When BN [R3m, #160] is calculated with HSE06, the atomic volume is 6 Å³ per atom. In experiments on BN (F-43m), the volume is 5.91 Å³/atom (diffraction).